Relaxed structures from a DFT study of Mn on Al's site in MgAl2O4 (Fd-3m)

They can include metastable forms and reference structures, such as a clean host or a free molecule. Learned potentials proposed many of the starting structures, and made any amorphous part.

A periodic cell (Al51Mg26MnO104, charge -1, atomic moments summing to 4.8 μB), relaxed in r2SCAN:
182
Lattice="12.1271 4.0424 0 4.0424 0 12.1271 0 -12.1271 4.0424" pbc="T T T"
Mg 9.083 1.013 1.015
O 1.913 -2.119 1.92
O 9.989 -2.131 1.913
O 4.157 0.07 1.866
O 12.234 0.127 1.925
Al 2.022 -4.032 2.028
Al 8.083 -2.021 2.021
Al 6.058 -0.001 2.018
Al 12.124 2.028 2.031
O 3.936 -4.146 2.134
O 6.178 -1.914 2.132
O 7.972 -0.111 2.134
O 10.205 2.127 2.132
Mg 7.079 -5.047 3.039
Mg 3.033 -0.988 3.037
Mg 11.109 -1.003 3.023
O 6.18 -8.196 3.936
O 12.002 -5.958 3.911
O 3.933 -5.946 3.933
O 10.202 -4.152 3.91
O 2.132 -4.148 3.933
O 7.974 -1.912 3.933
O 6.173 -0.112 3.933
O 11.997 2.12 3.94
Al 8.086 -8.087 4.045
Al 2.016 -6.066 4.036
Al 10.102 -6.065 4.035
Al 4.043 -4.039 4.045
Al 12.108 -4.034 4.016
Al 6.062 -2.018 4.043
Al 8.078 -0.002 4.046
Al 10.091 2.015 4.043
O 4.157 -10.26 4.112
O 1.867 -7.969 4.109
O 9.997 -7.979 4.15
O 8.196 -6.175 4.15
O 12.229 -2.114 4.139
O 5.955 -3.927 4.153
O 4.15 -2.126 4.151
O 1.862 0.071 4.16
O 9.988 0.106 4.152
O 8.188 1.904 4.156
Mg 0.971 -11.154 5.015
Mg 9.108 -3.026 5.045
Mg 13.137 1.013 5.05
Mg 5.05 -7.076 5.055
Mg 5.049 1.013 5.053
O 5.946 -10.221 5.949
O 8.195 -7.976 5.95
O 1.907 -6.181 5.943
O 10.003 -6.174 5.946
O 12.197 -3.927 5.904
Al 4.002 -10.136 6.032
O 3.859 -8.268 5.974
Al 1.99 -8.124 6.03
O 4.154 -3.928 5.951
O 5.955 -2.126 5.951
O 8.193 0.107 5.957
O 9.994 1.904 5.956
O 2.078 -10.048 6.12
Al 10.098 -8.086 6.067
Al 8.091 -6.059 6.065
Al 6.07 -4.04 6.067
Al 4.043 -2.021 6.064
Al 12.129 -2.024 6.054
Al 10.106 0 6.064
Al 14.141 4.04 6.06
O 11.998 -8.204 6.177
O 6.181 -5.948 6.18
O 7.986 -4.145 6.154
O 2.13 -1.916 6.176
O 10.218 -1.903 6.171
O 3.931 -0.115 6.176
O 12.019 -0.107 6.17
Mg 7.071 -9.092 7.079
Mg 3.035 -5.055 7.074
Mg 11.135 -5.055 7.071
Mg 7.075 -1.013 7.076
O 3.858 -10.198 7.902
O 1.931 -8.268 7.9
Al 1.989 -10.137 8.047
O 10.192 -8.207 7.981
O 8.017 -5.91 7.966
O 6.223 -4.113 7.967
O 3.935 -1.917 7.976
O 12.024 -1.903 7.971
O 10.223 -0.105 7.975
Mn 4.041 -8.084 8.085
Al 12.1 -8.102 8.098
Al 6.096 -6.033 8.123
Al 8.112 -4.025 8.072
Al 10.121 -2.015 8.083
Al 4.042 -0.004 8.082
Al 12.134 0.002 8.08
Al 14.15 2.019 8.084
O 12.195 -6.217 8.203
O 10.02 -3.921 8.189
O 8.215 -2.12 8.187
O 5.953 0.106 8.194
O 14.039 0.113 8.193
O 12.238 1.912 8.194
O 6.153 -7.901 8.27
O 4.227 -5.972 8.268
Mg 9.076 -7.073 9.098
Mg 5.052 -3.055 9.089
Mg 13.141 -3.035 9.091
Mg 9.103 1.003 9.104
O 12.226 -7.983 10.015
O 14.03 -6.179 9.99
O 6.007 -6.121 10.05
O 8.214 -3.923 9.993
O 10.007 -2.127 9.995
O 4.149 0.103 9.993
O 12.241 0.111 9.993
O 14.035 1.914 9.995
Al 8.083 -10.103 10.116
Al 6.095 -8.046 10.139
Al 12.121 -6.069 10.104
Al 4.082 -6.033 10.138
Al 10.114 -4.041 10.102
Al 8.088 -2.027 10.095
Al 6.063 -0.01 10.1
Al 14.154 0.002 10.109
Al 12.129 2.021 10.105
O 6.178 -9.989 10.226
O 4.225 -7.901 10.196
O 10.209 -5.954 10.223
O 12.017 -4.151 10.219
O 6.172 -1.923 10.207
O 14.266 -1.905 10.22
O 7.978 -0.127 10.202
O 10.223 2.131 10.214
O 8.015 -8.2 10.265
O 3.928 -4.112 10.261
Mg 3.035 -9.094 11.115
Mg 11.105 -9.102 11.124
Mg 11.13 -1.012 11.112
Mg 15.156 3.026 11.113
Mg 7.114 -5.015 11.155
O 7.983 -10.013 12.03
O 14.257 -8.2 12.017
O 12.016 -5.952 12.02
O 10.215 -4.148 12.019
O 7.979 -1.927 12.003
O 6.17 -0.126 12.002
O 14.241 -0.101 12.025
O 12.018 2.13 12.016
Al 6.069 -10.104 12.133
O 6.217 -8.2 12.061
Al 10.11 -6.062 12.135
O 3.927 -5.909 12.058
Al 4.034 -4.022 12.148
Al 12.126 -4.041 12.124
Al 6.064 -2.021 12.127
Al 14.152 -2.016 12.128
Al 8.093 -0.02 12.107
Al 10.102 2.016 12.126
O 4.152 -10.224 12.237
Al 8.103 -8.092 12.154
O 14.031 -3.932 12.233
O 12.237 -2.13 12.238
O 10.014 0.101 12.229
O 10.01 -7.975 12.259
O 8.21 -6.169 12.259
O 5.957 -3.916 12.252
O 4.149 -2.116 12.251
Mg 5.055 -7.072 13.123
Mg 13.134 -7.08 13.13
Mg 9.098 -3.026 13.142
O 5.952 -10.226 14.044
O 12.232 -3.932 14.034
Al 4.039 -10.108 14.139
O 8.207 -7.976 14.061
O 10.005 -6.169 14.05
Al 14.141 -4.045 14.135
O 3.92 -8.194 14.235
Al 10.113 -8.082 14.162
Al 8.089 -6.061 14.159
O 14.25 -5.958 14.247
O 12.022 -8.195 14.262
O 6.175 -5.944 14.253
Mg 7.072 -9.097 15.173

A periodic cell (Al51Mg26MnO104, charge +1, atomic moments summing to 2.9 μB), relaxed in r2SCAN with forces of up to 0.14 eV/Å left:
182
Lattice="12.1271 4.0424 0 4.0424 0 12.1271 0 -12.1271 4.0424" pbc="T T T"
Mg 9.101 1.007 1.007
O 1.91 -2.134 1.91
O 9.998 -2.129 1.913
O 4.147 0.11 1.916
O 12.237 0.107 1.912
Al 2.022 -4.043 2.022
Al 8.085 -2.02 2.021
Al 6.066 -0.006 2.022
Al 12.127 2.02 2.019
O 3.933 -4.152 2.132
O 6.173 -1.912 2.13
O 7.975 -0.107 2.13
O 10.216 2.131 2.131
Mg 7.076 -5.051 3.027
Mg 3.032 -1.023 3.031
Mg 11.118 -1.011 3.036
O 6.172 -8.198 3.933
O 3.932 -5.954 3.934
O 12.016 -5.953 3.935
O 2.131 -4.154 3.937
O 10.213 -4.153 3.935
O 7.974 -1.912 3.932
O 6.173 -0.11 3.931
O 12.018 2.131 3.93
Al 8.086 -8.086 4.041
Al 2.022 -6.061 4.037
Al 10.103 -6.065 4.042
Al 4.044 -4.042 4.041
Al 12.119 -4.044 4.038
Al 6.065 -2.024 4.042
Al 8.088 -0.003 4.042
Al 10.108 2.019 4.042
O 1.916 0.11 4.147
O 4.147 -10.212 4.153
O 1.915 -7.979 4.153
O 9.996 -7.974 4.152
O 8.189 -6.174 4.154
O 5.956 -3.937 4.155
O 4.154 -2.134 4.154
O 12.24 -2.136 4.156
O 9.997 0.11 4.154
O 8.195 1.911 4.154
Mg 5.074 -7.055 5.038
Mg 1.01 -11.117 5.052
Mg 9.091 -3.033 5.054
Mg 5.073 0.995 5.073
Mg 13.136 1.012 5.051
O 5.939 -10.214 5.956
Al 4.04 -10.131 6.039
Al 1.997 -8.087 6.039
O 8.192 -7.974 5.954
O 1.913 -6.189 5.956
O 9.994 -6.174 5.954
O 4.154 -3.934 5.955
O 12.237 -3.937 5.958
O 5.955 -2.13 5.955
O 8.192 0.111 5.954
O 9.999 1.912 5.955
Al 10.107 -8.086 6.061
Al 8.089 -6.065 6.061
Al 6.064 -4.036 6.062
Al 4.043 -2.021 6.064
Al 12.12 -2.019 6.065
Al 2.021 -0.006 6.065
Al 10.107 0 6.064
Al 8.093 2.018 6.063
O 2.138 -9.988 6.181
O 3.938 -8.189 6.181
O 12.019 -8.194 6.175
O 6.171 -5.955 6.19
O 7.973 -4.155 6.179
O 2.13 -1.913 6.172
O 10.214 -1.912 6.172
O 3.931 -0.109 6.173
O 12.021 -0.112 6.173
Mg 7.09 -9.117 7.055
Mg 11.105 -5.052 7.073
Mg 3.012 -5.038 7.056
Mg 7.077 -1.011 7.076
O 3.937 -9.991 7.98
O 2.137 -8.19 7.98
O 10.217 -8.196 7.973
O 7.975 -5.958 7.98
O 6.169 -4.152 7.981
O 3.931 -1.909 7.974
O 12.018 -1.911 7.974
O 10.215 -0.11 7.973
Al 1.995 -10.131 8.082
Mn 4.043 -8.086 8.086
Al 12.122 -8.091 8.083
Al 6.089 -6.038 8.088
Al 8.09 -4.036 8.087
Al 10.104 -2.019 8.085
Al 4.041 0 8.087
Al 12.125 0.003 8.085
Al 14.147 2.024 8.086
O 5.949 -7.98 8.191
O 4.148 -6.18 8.19
O 12.236 -6.169 8.189
O 9.995 -3.931 8.197
O 8.194 -2.131 8.197
O 5.954 0.111 8.191
O 14.04 0.11 8.196
O 12.238 1.912 8.195
Mg 9.106 -7.075 9.096
Mg 5.054 -3.018 9.097
Mg 13.123 -3.011 9.115
Mg 9.095 1.012 9.091
O 4.147 -7.98 9.991
O 12.239 -7.971 9.991
O 5.947 -6.181 9.99
O 14.04 -6.172 9.981
O 8.193 -3.932 9.996
O 9.996 -2.131 9.996
O 4.152 0.11 9.996
O 12.238 0.107 9.997
O 14.04 1.913 9.997
Al 6.089 -8.083 10.132
Al 12.122 -6.062 10.109
Al 4.045 -6.038 10.131
Al 10.105 -4.041 10.108
Al 8.086 -2.019 10.108
Al 6.063 0.001 10.105
Al 14.147 0.007 10.105
Al 12.127 2.02 10.106
O 6.172 -9.981 10.215
O 7.975 -8.19 10.213
O 10.217 -5.952 10.216
O 3.939 -4.152 10.211
O 12.019 -4.152 10.215
O 6.175 -1.908 10.218
O 14.274 -1.912 10.214
O 7.975 -0.107 10.215
O 10.215 2.13 10.214
Mg 3.011 -9.115 11.133
Mg 11.121 -9.095 11.116
Mg 7.075 -5.052 11.118
Mg 11.111 -1.007 11.119
Mg 15.159 3.034 11.118
O 7.972 -9.992 12.014
O 6.17 -8.19 12.018
O 14.256 -8.19 12.015
O 3.938 -5.957 12.017
O 12.022 -5.953 12.016
O 10.216 -4.152 12.017
O 7.975 -1.912 12.018
O 6.175 -0.108 12.018
O 14.264 -0.113 12.013
O 12.016 2.128 12.02
Al 6.063 -10.109 12.133
Al 8.093 -8.083 12.133
Al 10.109 -6.062 12.128
Al 4.045 -4.036 12.134
Al 12.126 -4.04 12.129
Al 6.064 -2.021 12.128
Al 14.146 -2.021 12.134
Al 8.083 -0.006 12.121
Al 10.109 2.021 12.121
O 4.153 -10.215 12.236
O 9.999 -7.974 12.235
O 8.195 -6.174 12.235
O 5.953 -3.934 12.237
O 14.04 -3.929 12.237
O 4.153 -2.13 12.236
O 12.238 -2.128 12.234
O 9.991 0.114 12.241
Mg 5.053 -7.074 13.148
Mg 13.136 -7.075 13.142
Mg 9.096 -3.033 13.137
O 5.953 -10.215 14.039
O 8.195 -7.973 14.037
O 9.997 -6.175 14.038
O 12.238 -3.93 14.037
Al 10.108 -8.086 14.146
Al 8.087 -6.062 14.147
Al 4.041 -10.107 14.15
Al 14.147 -4.041 14.15
O 3.932 -8.196 14.261
O 12.017 -8.197 14.26
O 6.174 -5.954 14.259
O 14.258 -5.952 14.258
Mg 7.075 -9.095 15.149

A periodic cell (Al23Mg12MnO48, atomic moments summing to 3.9 μB), relaxed in r2SCAN:
84
Lattice="-8.0847 -4.0424 4.0424 -4.0424 4.0424 8.0847 -4.0424 8.0847 -4.0424" pbc="T T T"
Al -4.025 6.076 -2
O -5.943 6.161 -1.918
O -9.985 3.927 -0.107
O -4.155 6.169 -0.098
O -5.966 7.964 -0.111
Al -2.021 2.021 -0.003
Al -8.07 4.046 -0.008
Al -6.064 6.063 0.001
O -3.933 1.911 0.108
O -6.161 4.16 0.11
O -7.972 5.955 0.098
Mg -7.076 1.007 1.012
Mg -11.124 5.031 1.001
Mg -7.066 9.1 1.01
O -3.936 0.107 1.907
O -10.207 1.929 1.935
O -2.134 1.907 1.91
O -7.967 4.152 1.907
O -6.184 5.961 1.919
Al -10.056 0.011 2.023
Al -2.025 -0.006 2.019
Al -4.043 2.018 2.022
Al -6.059 4.044 2.024
Al -8.103 6.048 1.999
O -5.95 2.132 2.132
O -12.244 3.929 2.136
O -4.147 3.931 2.134
O -10.005 6.152 2.107
O -8.225 7.964 2.096
O -8.158 -0.117 2.158
Mg -5.06 -1.007 3.031
Mg -9.087 3.05 3.042
Mg -5.027 7.06 3.031
O -8.198 -1.923 3.936
O -9.994 -0.112 3.927
O -4.152 2.127 3.935
O -5.952 3.933 3.934
O -8.226 6.139 3.917
O -10.191 7.926 3.883
Al -8.085 -0.001 4.042
Al -6.063 2.018 4.047
Al -4.039 4.039 4.046
Al -10.158 6.06 4.023
Mn -8.084 8.083 4.042
O -7.97 1.921 4.149
Al -12.14 4.035 4.051
O -6.176 0.109 4.157
O -10.227 4.153 4.15
O -12.056 5.922 4.152
O -5.979 8.241 4.202
O -7.943 10.028 4.166
Mg -11.109 1.003 5.052
Mg -7.067 5.053 5.057
Mg -11.143 9.106 5.055
O -8.011 0.113 5.927
O -10.219 5.957 5.94
O -6.182 1.905 5.959
O -12.014 4.148 5.956
O -3.928 4.142 5.958
O -7.944 8.202 5.988
Al -6.113 -0.015 6.062
Al -8.092 2.025 6.058
Al -10.11 4.045 6.061
Al -12.128 6.062 6.064
Al -14.144 8.08 6.068
O -10 2.134 6.17
O -8.198 3.94 6.168
O -14.033 6.166 6.186
O -5.945 6.177 6.168
O -12.241 7.976 6.172
Mg -9.094 -1.011 7.074
Mg -5.06 3.03 7.07
Mg -9.103 7.066 7.074
O -8.204 2.141 7.968
O -9.998 3.937 7.973
O -12.197 6.202 7.975
Al -10.106 2.02 8.084
Al -8.088 4.043 8.079
Al -14.097 6.064 8.104
O -10.213 0.103 8.198
O -12.008 1.897 8.201
O -6.174 4.148 8.194
O -10.212 1.906 9.998
Al -12.119 2.014 10.112

A periodic cell (Al23Mg12MnO48, charge +1, net moment 3 μB), relaxed in HSE06 with forces of up to 0.16 eV/Å left:
84
Lattice="-8.0847 -4.0424 4.0424 -4.0424 4.0424 8.0847 -4.0424 8.0847 -4.0424" pbc="T T T"
Al -4.049 6.092 -2.001
O -5.947 6.177 -1.918
O -10.004 3.936 -0.108
O -4.155 6.174 -0.114
O -5.955 7.976 -0.117
Al -2.029 2.025 -0.001
Al -8.087 4.048 -0.008
Al -6.07 6.069 -0.005
O -3.936 1.917 0.104
O -6.183 4.161 0.106
O -7.984 5.963 0.103
Mg -7.069 1.012 1.007
Mg -11.124 5.072 1.004
Mg -7.064 9.116 0.99
O -3.934 0.114 1.903
O -10.234 1.904 1.894
O -2.138 1.915 1.906
O -7.988 4.158 1.909
O -6.191 5.96 1.907
Al -10.089 0.003 2.039
Al -2.029 0.01 2.012
Al -4.048 2.026 2.016
Al -6.068 4.042 2.02
Al -8.09 6.045 1.991
O -8.205 -0.101 2.121
O -5.959 2.137 2.126
O -12.236 3.936 2.123
O -4.163 3.939 2.129
O -9.99 6.189 2.138
O -8.193 7.984 2.15
Mg -5.061 -1.002 3.015
Mg -9.1 3.022 3.028
Mg -5.044 7.063 3.01
O -8.204 -1.898 3.924
O -10.007 -0.101 3.923
O -4.16 2.135 3.928
O -5.963 3.937 3.929
O -8.198 6.2 3.929
O -9.978 7.985 3.934
Al -8.091 0.005 4.037
Al -6.068 2.027 4.032
Al -12.136 4.048 4.04
Al -4.049 4.047 4.038
Al -10.137 6.045 4.038
Mn -8.089 8.088 4.038
O -10.219 4.159 4.14
O -12.024 5.963 4.144
O -6.202 8.195 4.14
O -7.984 9.977 4.144
O -6.176 0.11 4.151
O -7.977 1.908 4.151
Mg -11.121 1.012 5.059
Mg -7.065 5.048 5.063
Mg -11.138 9.116 5.064
O -6.179 1.902 5.95
O -12.021 4.161 5.945
O -10.221 5.961 5.936
O -7.988 8.196 5.926
Al -6.092 0.006 6.035
O -7.976 0.11 5.952
O -3.94 4.158 5.952
Al -8.096 2.027 6.06
Al -10.108 4.042 6.06
Al -12.133 6.068 6.058
O -10.002 2.137 6.169
O -8.199 3.937 6.165
O -14.045 6.176 6.18
O -5.961 6.191 6.167
O -12.245 7.976 6.172
Mg -9.112 -1.001 7.067
Mg -5.075 3.046 7.053
Mg -9.117 7.063 7.084
O -8.199 2.136 7.968
O -9.998 3.939 7.965
O -12.242 6.174 7.972
Al -10.112 2.026 8.079
Al -8.09 4.047 8.079
Al -14.129 6.092 8.079
O -10.225 0.114 8.194
O -12.024 1.917 8.192
O -6.176 4.158 8.187
O -10.222 1.915 9.99
Al -10.116 0.01 10.099
Al -12.128 2.025 10.099

A periodic cell (Al23Mg12MnO48, net moment 4 μB), relaxed in HSE06:
84
Lattice="-8.0847 -4.0424 4.0424 -4.0424 4.0424 8.0847 -4.0424 8.0847 -4.0424" pbc="T T T"
Al -4.023 6.06 -1.97
Al -6.057 8.079 -2.019
O -5.938 6.168 -1.907
O -9.991 3.93 -0.116
O -4.152 6.204 -0.07
O -5.951 7.976 -0.115
Al -2.013 2.016 0.008
Al -8.075 4.037 -0.012
Al -6.062 6.063 0
O -3.924 1.899 0.119
O -6.171 4.15 0.114
O -7.972 5.924 0.069
Mg -7.074 1.005 1.018
Mg -11.123 5.035 1.003
Mg -7.068 9.109 0.983
O -3.927 0.105 1.915
O -10.192 1.929 1.918
O -2.125 1.906 1.917
O -7.978 4.157 1.901
O -6.185 5.961 1.907
O -8.239 7.931 1.935
Al -4.04 2.021 2.021
Al -6.067 4.049 2.018
Al -8.1 6.066 1.969
O -8.2 -0.11 2.133
Al -10.106 0.01 2.069
O -5.955 2.138 2.125
O -12.23 3.928 2.142
O -4.154 3.937 2.127
O -10.016 6.156 2.124
Mg -5.052 -1.008 3.035
Mg -9.084 3.049 3.039
Mg -5.053 7.069 3.024
O -8.189 -1.922 3.93
O -4.157 2.143 3.923
O -5.958 3.941 3.928
O -8.204 6.153 3.901
O -10.017 7.968 3.903
O -9.966 -0.115 3.97
Al -8.083 0 4.042
Al -6.067 2.026 4.034
Al -4.044 4.047 4.037
Al -10.121 6.052 4.027
Mn -8.083 8.085 4.042
O -6.201 0.115 4.115
Al -12.132 4.049 4.054
O -7.976 1.921 4.155
O -10.217 4.155 4.158
O -12.024 5.956 4.154
O -6.148 8.201 4.182
O -7.961 10.016 4.183
Mg -11.115 1.009 5.05
Mg -7.07 5.058 5.058
Mg -11.112 9.1 5.061
O -6.167 1.908 5.945
O -10.206 5.963 5.944
Al -6.059 -0.01 6.016
O -7.965 0.11 5.951
O -12.014 4.162 5.966
O -3.933 4.151 5.951
Al -8.08 2.02 6.062
Al -10.102 4.046 6.067
Al -12.125 6.064 6.063
O -7.925 8.238 6.149
O -9.993 2.133 6.176
O -8.19 3.935 6.176
O -14.044 6.164 6.183
O -5.956 6.176 6.181
O -12.236 7.965 6.161
Mg -9.091 -1.005 7.067
Mg -5.053 3.027 7.068
Mg -9.096 7.06 7.101
O -8.188 2.129 7.975
O -9.991 3.934 7.977
O -12.226 6.172 7.973
Al -10.104 2.021 8.084
Al -8.078 4.038 8.09
Al -14.129 6.075 8.1
O -10.216 0.108 8.192
O -12.019 1.914 8.195
O -6.164 4.144 8.198
O -10.215 1.909 9.993
Al -10.106 -0.003 10.102
Al -12.128 2.023 10.108

A periodic cell (Al23Mg12MnO48, charge -1, net moment 5 μB), relaxed in HSE06:
84
Lattice="-8.0847 -4.0424 4.0424 -4.0424 4.0424 8.0847 -4.0424 8.0847 -4.0424" pbc="T T T"
Al -4.006 6.091 -1.991
Al -6.062 8.081 -2.013
O -5.943 6.174 -1.916
O -9.952 3.958 -0.129
O -4.166 6.204 -0.071
O -5.974 7.97 -0.105
Al -2.018 2.024 -0.002
Al -8.058 4.043 -0.025
Al -6.062 6.064 0
O -3.929 1.906 0.115
O -6.149 4.157 0.105
O -7.957 5.923 0.071
Mg -7.089 1.014 1.011
Mg -11.142 4.994 0.983
Mg -7.082 9.094 1.013
O -3.934 0.108 1.914
O -2.135 1.91 1.913
O -7.954 4.127 1.869
O -6.18 5.954 1.915
O -8.264 7.903 1.938
Al -10.079 0.04 2.045
O -10.166 1.963 1.959
Al -4.04 2.021 2.021
Al -6.061 4.047 2.013
Al -8.117 6.036 1.991
O -5.946 2.132 2.129
O -4.147 3.934 2.128
O -10.042 6.122 2.083
O -8.166 -0.115 2.16
O -12.254 3.958 2.173
Mg -5.052 -1.013 3.048
Mg -5.053 7.076 3.042
Mg -9.065 3.09 3.059
O -8.198 -1.933 3.926
O -4.151 2.137 3.927
O -5.943 3.929 3.93
O -8.264 5.971 3.861
O -10.187 7.903 3.861
O -9.964 -0.115 3.959
Al -8.083 0 4.042
Al -6.063 2.018 4.044
Al -4.036 4.042 4.038
Al -10.134 6.036 4.008
Mn -8.083 8.085 4.042
O -6.201 0.116 4.125
Al -12.15 4.042 4.067
O -7.967 1.933 4.158
O -10.256 4.127 4.171
O -12.054 5.923 4.168
O -5.978 8.266 4.223
O -7.901 10.199 4.224
Mg -11.114 1.013 5.036
Mg -7.077 5.047 5.048
Mg -11.112 9.094 5.042
O -8 0.116 5.924
O -3.928 4.156 5.945
O -10.209 5.954 5.945
Al -6.086 -0.04 6.039
O -6.168 1.905 5.957
O -12.02 4.157 5.976
Al -8.081 2.018 6.062
Al -10.112 4.047 6.064
Al -12.125 6.064 6.063
Al -14.138 8.081 6.063
O -7.902 8.267 6.146
O -9.996 2.132 6.179
O -8.195 3.929 6.182
O -14.041 6.174 6.182
O -5.955 6.18 6.17
O -12.23 7.97 6.151
Mg -9.076 -1.013 7.073
Mg -5.046 3.038 7.079
Mg -9.083 7.076 7.072
O -8.197 2.137 7.974
O -9.997 3.934 7.978
O -12.196 6.204 7.959
Al -10.104 2.021 8.084
Al -8.087 4.042 8.088
Al -14.116 6.091 8.119
O -10.211 0.108 8.191
O -12.01 1.906 8.195
O -6.18 4.156 8.197
O -10.212 1.91 9.99
Al -12.127 2.024 10.107

A periodic cell (Al23Mg12MnO48, charge +4), relaxed in HSE06:
84
Lattice="-8.0847 -4.0424 4.0424 -4.0424 4.0424 8.0847 -4.0424 8.0847 -4.0424" pbc="T T T"
Al -4.056 6.097 -1.99
Al -6.043 8.091 -2.007
O -5.936 6.179 -1.918
O -10.005 3.93 -0.095
O -4.147 6.16 -0.117
O -5.941 7.97 -0.113
Al -2.022 2.018 0.008
Al -8.079 4.043 -0.003
Al -6.061 6.063 0
O -3.933 1.907 0.098
O -6.182 4.157 0.111
O -7.977 5.967 0.118
Mg -7.067 1.009 0.997
Mg -11.091 5.082 1.034
Mg -7.027 9.118 0.988
O -3.914 0.129 1.901
O -10.252 1.856 1.871
O -2.124 1.917 1.92
O -7.988 4.155 1.922
O -6.187 5.948 1.918
Al -10.09 -0.021 2.036
Al -4.04 2.021 2.021
Al -6.079 4.036 2.006
Al -8.067 6.028 1.99
O -8.205 -0.124 2.12
O -5.957 2.125 2.122
O -12.219 3.929 2.119
O -4.167 3.913 2.141
O -9.954 6.228 2.169
O -8.162 8.004 2.201
Mg -5.037 -1.009 3.027
Mg -9.117 3.003 3.008
Mg -5.029 7.052 2.987
O -8.184 -1.894 3.941
O -10.006 -0.124 3.921
O -4.148 2.135 3.944
O -5.955 3.916 3.931
Al -8.083 0 4.042
Al -6.06 2.025 4.035
Al -12.127 4.042 4.044
Al -4.044 4.042 4.046
O -8.172 6.241 3.953
O -9.925 8.003 3.961
Mn -8.081 8.085 4.04
O -7.982 1.894 4.143
O -10.202 4.156 4.136
O -12.008 5.968 4.148
Al -10.135 6.03 4.058
O -6.241 8.166 4.122
O -7.994 9.929 4.132
O -6.16 0.124 4.164
Mg -11.128 1.009 5.059
Mg -7.062 5.037 5.064
Mg -11.135 9.117 5.096
O -12.013 4.157 5.943
O -10.207 5.949 5.938
O -8.001 8.167 5.885
Al -6.077 0.021 6.049
O -7.961 0.123 5.965
O -6.164 1.906 5.961
Al -10.118 4.037 6.046
O -3.929 4.169 5.957
Al -8.091 2.025 6.066
Al -12.125 6.064 6.063
Al -14.132 8.091 6.081
O -10.003 2.126 6.168
O -8.195 3.916 6.17
O -14.043 6.18 6.189
O -5.959 6.178 6.166
O -12.237 7.97 6.184
Mg -9.099 -1.009 7.088
Mg -5.062 3.047 7.064
Mg -9.136 7.053 7.094
O -8.181 2.136 7.977
O -9.984 3.914 7.958
O -12.242 6.16 7.978
Al -10.104 2.021 8.085
Al -8.079 4.042 8.081
Al -14.114 6.099 8.069
O -10.224 0.129 8.211
O -12.027 1.907 8.192
O -6.168 4.169 8.197
O -10.205 1.917 10.001
Al -12.118 2.017 10.104

A periodic cell (Al23Mg12MnO48, charge +4, net moment 2 μB), relaxed in HSE06 with forces of up to 0.17 eV/Å left:
84
Lattice="-8.0847 -4.0424 4.0424 -4.0424 4.0424 8.0847 -4.0424 8.0847 -4.0424" pbc="T T T"
Al -4.055 6.034 -1.991
O -5.946 6.162 -1.927
O -5.914 7.978 -0.189
O -10.009 3.936 -0.08
O -4.152 6.176 -0.109
Al -2.117 2.004 -0.045
Al -8.075 4.034 0.003
Al -6.049 5.999 -0.022
O -3.971 1.897 0.1
O -6.177 4.141 0.112
O -7.953 6.002 0.102
Mg -7.071 0.98 1.015
Mg -7.038 9.146 1.019
Mg -11.045 5.028 1.108
Al -2.091 -0.04 1.923
O -3.952 0.115 1.891
O -10.236 1.908 1.919
O -2.091 1.884 1.864
O -7.971 4.179 1.907
O -6.165 5.973 1.884
Al -10.094 -0.001 2.046
Al -4.078 2.018 1.991
Al -6.07 4.036 2.022
Al -8.06 6.067 1.994
O -4.157 3.904 2.117
O -9.961 6.211 2.143
O -8.169 8.003 2.139
O -8.186 -0.171 2.187
O -5.985 2.115 2.162
O -12.298 3.93 2.201
Mg -5.076 -0.986 3.046
Mg -9.103 3.057 2.997
Mg -5.045 7.081 2.989
O -10.027 -0.149 3.919
O -4.1 2.122 3.907
O -5.937 3.914 3.93
O -8.167 6.213 3.933
O -9.96 7.998 3.933
Al -4.012 4.034 4
Al -10.11 6.077 4.042
Mn -8.07 8.092 4.04
Al -8.132 0.036 4.099
Al -5.957 2.027 4.052
Al -12.031 4.033 4.11
O -10.181 4.188 4.129
O -8.265 -1.896 4.186
O -6.222 0.154 4.153
O -8.155 1.909 4.239
O -12.013 5.948 4.157
O -6.171 8.19 4.167
O -7.971 9.994 4.167
Mg -11.156 0.963 5.018
Mg -7.055 5.033 5.049
Mg -11.133 9.084 5.074
O -6.152 1.92 5.93
O -3.933 4.185 5.943
O -10.211 5.969 5.936
O -7.973 8.174 5.94
O -7.96 0.12 5.996
O -9.94 2.151 5.999
Al -10.069 4.096 6.041
O -11.986 4.153 5.952
Al -6.073 0.008 6.052
Al -8.007 2.037 6.121
Al -12.12 6.077 6.075
Al -14.152 8.083 6.09
O -8.181 3.935 6.181
O -14.034 6.179 6.199
O -5.912 6.153 6.171
O -12.252 7.982 6.196
Mg -9.095 -1.021 7.085
Mg -5.043 3.047 7.051
Mg -9.127 7.062 7.075
O -10.013 3.87 7.935
O -8.209 2.119 7.98
O -12.232 6.163 7.994
O -11.976 1.912 8.106
Al -8.107 4.038 8.063
Al -14.117 6.082 8.101
O -10.202 0.132 8.196
Al -10.065 2.005 8.18
O -6.195 4.142 8.157
Al -12.155 2.016 9.929
O -10.265 1.923 10.044
